Simulation summary

Formula, Space group, Method, Heat of formation [eV atom⁻¹], expt.
CaHf3N4, P63/mmc, r2SCAN, -1.85, -
K3SbS3, "P213, #198", r2SCAN, -1.17, -
Y3Se2S, Immm, r2SCAN+rVV10, -2.12, -
Pt2InSe3, P-3m1, r2SCAN, -0.52, -
LiNbO2, P63/mmc, r2SCAN+rVV10, -2.65, -
Rb2SnP2, Ibam, r2SCAN+rVV10, -0.48, -
Li4MgAu intermetallic, "P6/mmm, #191", r2SCAN, -0.28, -
thorium ruthenium silicide (ThRu3Si2), "P6/mmm, #191", r2SCAN, -0.77, -
ScCo2Sn intermetallic, "Fm-3m, #225", r2SCAN, -0.36, -
tetragonal YOF, -, r2SCAN, -4.19, "YOF (R-3m): formation enthalpy = -1235 kJ/mol, or -4.266 eV/atom (powder, 298 K, oxide melt drop solution calorimetry)"
Ag2HgGeTe3Se, "Cm, #8", HSE06, -0.21, -
NbMo7 intermetallic, "Fm-3m, #225", r2SCAN, 0.49, -